First-principles data

At the PBE level, the Na-La-Ag-Zn compound NaLaAg2Zn2 (space group Cm) (uniaxial strain ε = -1.6% along [010]) shows a density of states N(E) averaged over approximately E_F ± 0.2 eV of 0.644 states/eV per atom, an E_strain of 1.130 meV per atom and a σ_uniaxial (tensile > 0) of -0.847 GPa. At the PET-OMAD-S (machine-learned potential) level, Ga8PAs6Sb (space group Pmm2) (-1% biaxial strain in the (001) plane) shows a cell volume per atom of 22.8 Å³ per atom. At the LDA level, wurtzite magnesium monoxide shows an E − E_rocksalt of 138.9 meV per atom. According to r²SCAN+rVV10, bismuth vanadium selenide (BiVSe4) (space group Cm) has a calculated E_g of 0.00 eV. At the PBEsol level, strontium hafnium titanium oxide (Sr2HfTiO6) (space group I4/m) (ε_biax = +0.8% in the (110) plane) shows a unit-cell edge length c of 8.106 Å, a calculated density of 6.477 g/cm³, a mean nearest-neighbour distance of 2.104 Å, a smallest first-neighbour distance of hafnium of 2.053 Å, a longest Hf bond length in the first coordination shell of 2.071 Å and a strain perpendicular to the (110) plane of -0.451 %. According to SCAN, lead aluminum hafnium oxide (PbAl2HfO6) (space group Imm2) (remark: doubtful: it includes the strain energy of another functional's geometry) has a formation energy per atom of -2.91 eV atom⁻¹. According to LDA, MgZnO2 (space group P3m1) has a calculated E_g^dir of 1.838 eV. Measurements on MgZnO2 (alloy, P63mc) find a band gap of 4.5 eV (film). At the r2SCAN level, calcium barium zirconium oxide (CaBaZr2O6) (space group P4mm) (remark: doubtful: it includes the strain energy of another functional's geometry) shows a total energy with respect to the P4/mmm structure of -2.65 meV per atom. According to PBE, TiSiO4 (space group Cmmm) has a hole effective mass (harmonic mean over directions) of 1.866 mₑ. According to PBEsol, InSc3N4 (space group C2/m) has a mean bond length between the In site and its 6 nearest neighbours of 2.315 Å. At the WC level, tungsten molybdenum nitride (W3Mo2N5) (space group Cm) (ε_biax = -1% in the (100) plane) shows a density of states N(E) averaged over approximately E_F ± 0.2 eV of 0.515 states/eV per atom. At the PBEsol level, potassium cadmium trifluoride (space group Pm-3m) (cell parameters taken from KZnF3) shows a mean nearest-neighbour distance of 2.194 Å and a mean bond length between the Cd site and its 6 nearest neighbours of 2.026 Å. At the LDA level, rubidium hexafluorostannate(IV) (space group P-3) (shear strain of +3.6% between the [0001] and [1-100] directions) shows a calculated E_g^dir of 4.965 eV. According to PBE+SOC, gallium aluminum oxide (GaAlO3) (space group R32) (ε_biax = -3.6% in the (10-10) plane) has a cell volume per atom of 9.0 Å³ per atom. According to PBE+D3(BJ), hafnium platinum selenide (HfPtSe4) (space group C2/m) has a unit cell dimension a of 13.19 Å, a cell length b of 3.714 Å, a unit-cell edge length c of 6.130 Å, a calculated density of 8.398 g/cm³, a mean nearest-neighbour distance of 2.576 Å and a β (conventional cell) of 114.7 °. According to r2SCAN, CdZnO2 (space group P3m1) (+1.5% biaxial strain in the (0001) plane) has a cell volume per atom of 14.3 Å³ per atom. According to PET-OMat-S (machine-learned potential), lead zirconium titanium sulfide (Pb2ZrTiS6) (space group Amm2) has a cell volume per atom of 25.2 Å³ per atom. According to AM05, barium titanium oxide (Ba3Ti2O7) (space group Fmm2) has an effective mass of electrons of 1.04 mₑ. At the PBE level, lead zirconium titanium oxide (Pb3ZrTi2O9) (space group Pmm2) shows a cell volume per atom of 14.4 Å³ per atom. At the PET-MAD-S 1.6+D3(BJ) (machine-learned potential) level, SnZn4S3Se2 (space group R3m) (remark: without LO-TO splitting) shows a highest-frequency Γ mode without LO–TO splitting of 335 1/cm. At the SevenNet-0 (machine-learned potential) level, the Mg-Pb compound MgPb (space group P4/mmm) (remark: doubtful: it relaxed to a cell whose proportions differ from the given one's by over 8%) shows a lowest optical phonon frequency at Γ (imaginary shown as negative) of 105.0 1/cm. At the WC level, the Cr-Co-Ga compound Cr2CoGa (space group Fm-3m) shows a calculated E_g of 0.00 eV. According to PBEsol, strontium calcium hafnium oxide (Sr2CaHf2O7) (space group I4mm) (P = 4.5 GPa) has a calculated E_g^dir of 3.868 eV. At the PBEsol level, lanthanum aluminum germanide (space group I4_1md) shows a density of states N(E) averaged over approximately E_F ± 0.2 eV of 0.184 states/eV per atom.